Formula  Space group  Case  Theory  Theoretical smallest direct gap [eV]  expt.
SnGeSi4  No. 119  -2.25% (001) biaxial strain  r2SCAN0  1.693  -
Zn6CdSnSe8  No. 111  -  hybrid DFT (HSE06)  1.756  -
Bi2Be2LiNa  No. 164  -  HSE12  1.260  -
TiSe2  No. 61  -  hybrid DFT (HSE06)  0.658  TiSe2 (P-3c1): band gap = 0.09 eV (film, 3 layers, 10 K, ARPES)